Simulation summary

1. Ru, +3% uniaxial strain along [11-20]: LDA density of states within about 0.2 eV of the Fermi level 0.775 states/eV per atom, mean Fermi velocity 6.666 10⁵ m/s, energy relative to the unstrained cell 18.69 meV/atom, uniaxial stress, positive in tension 14.59 GPa
2. Cs2MoOF5 (I4mm): HSE06 (remark: doubtful: two programs disagree under PBEsol) volume 22 Å³/atom
3. TiRuIrGa (F-43m): r2SCAN volume 14 Å³/atom
4. In2Ga5P3As4 (R3m): LDA calculated band gap 0.5 eV
5. ZrTeHI (R3m): LDA energy of formation -1.1 eV/atom
6. In2Al2SbAs3 (P-4m2), -1.5% uniaxial strain along [001]: r2SCAN energy relative to the unstrained cell 1.071 meV/atom, uniaxial stress, positive in tension -0.831 GPa
7. NaLi2AgSr2S4 (Cm): HSE06 (remark: doubtful: it includes the strain energy of another functional's geometry) energy of mixing from NaLi3Sr2S4 and NaAg3Sr2S4 in the Cm structure 2.487 meV/atom
8. HfO2 (C2/m): LDA calculated smallest direct gap 5.224 eV; vs measured: HfO2 (phase not stated): smallest direct gap = 5.9 eV
9. GaAlNP (R3m): r2SCAN lattice constant a 3.519 Å, lattice constant c 17.35 Å, density 3.792 g/cm³, mean distance to the nearest neighbour 2.033 Å, shortest distance from N to its first shell of neighbours 1.877 Å, longest distance from N to its first shell of neighbours 2.117 Å
10. Mg2CdZnSe4 (Pmm2): r2SCAN energy of formation -1.1 eV/atom
11. Ga3Al2N2Sb3 (I-4m2): r2SCAN energy of formation 0.0 eV/atom
12. W4SeTe7 (Cm), -1.6% uniaxial strain along [001]: LDA calculated band gap 0.8 eV
13. PbSi7 (Cmm2): rev-vdW-DF2 density of states within about 0.2 eV of the Fermi level 0.125 states/eV per atom
14. NbPtCu4 (F-43m), +0.8% biaxial strain in the (110) plane: HSE06 volume 13 Å³/atom
15. Ti2TaIr (P4_2/mmc): r2SCAN volume 16 Å³/atom
16. SrHOI (P6_3mc), at 6 GPa: HSE06 calculated band gap 5.1 eV
17. Ga4Al2BSb7 (R3m): LDA density of states within about 0.4 eV of the Fermi level 0.060 states/eV per atom
18. WO3 (P21/c): PBEsol volume 14 Å³/atom; vs measured: WO3 (P4/nmm): volume = 13.83 Å³/atom (diffraction)
19. NaSnIrH6 (P3m1): PET-MAD-S 1.6 (machine-learned potential) (remark: without LO-TO splitting) top optical phonon 2119 cm-1
20. Cu2InScO4 (C2/m): evGW0@r2SCAN calculated smallest direct gap 2.736 eV
21. ZrIr2 (Cmmm), on the lattice of TiIr2: HISS density of states within about 0.2 eV of the Fermi level 0.381 states/eV per atom
22. RaPbSeO6 (P312): PET-MAD-S 1.6 (machine-learned potential) (remark: without LO-TO splitting) top optical phonon 639 cm-1
23. MgZnSeS (Cc): r2SCAN density 3.666 g/cm³, mean distance to the nearest neighbour 2.403 Å, lattice constant a 8.033 Å, lattice constant b 8.032 Å, lattice constant c 6.895 Å, β of the conventional cell 125.2 °
24. Cs2Sn2O3 (R-3m): MACE-MPA-0 (machine-learned potential) (remark: without LO-TO splitting) top optical phonon 565 cm-1
25. Cu2CdSiSSe3 (Cm), +0.8% uniaxial strain along [100]: PET-MAD-S 1.6+D3(BJ) (machine-learned potential) (remark: without LO-TO splitting) top optical phonon 451 cm-1
26. TiSi4C5 (I-4m2): HSE06 calculated band gap 1.8 eV
27. VSe (P63/mmc), -2.4% biaxial strain in the (0001) plane: HSE06 (remark: not the ground state) largest spin moment on one atom 2.720 μB, energy relative to the unstrained cell 10.96 meV/atom, mean in-plane stress, positive in tension -3.837 GPa
28. Ga3AlP2Sb2 (Cmm2): r2SCAN volume 24 Å³/atom
29. MgAl2ZrO6 (P-3m1): PBEsol static permittivity 14
30. ZrSnPt3Se10 (P3m1): r2SCAN+rVV10+SOC volume 23 Å³/atom
31. SiSeH2 (Cm): rVV10 volume 20 Å³/atom
32. MoV2B6 (P6/mmm): PET-OMAD-S (machine-learned potential) lowest optical phonon at the zone centre (negative if imaginary) 181.1 cm⁻¹